Simulation summary

r2SCAN meta-GGA predicts that Na₄CoO₃ [Cc, #9] has a volume per atom of 14.4 Å3/atom. In experiments on it, the volume is 14.67 Å³/atom (diffraction). r2SCAN+rVV10 predicts that LiBaAs [P-6m2, #187] has an E_form of -1.15 eV/atom. r2SCAN+U+rVV10 gives KNiBr₃ [Pnma, #62] a magnetization M of 0.00 μB per atom. r2SCAN meta-GGA predicts that YNb4N3 [R-3m] has a density ρ of 7.61 g/cm³, a formation energy with respect to competing phases of 133 meV per atom, a cohesive energy (E_coh) of 6.67 eV/atom and a D(E_F) of 0.36 per eV per atom.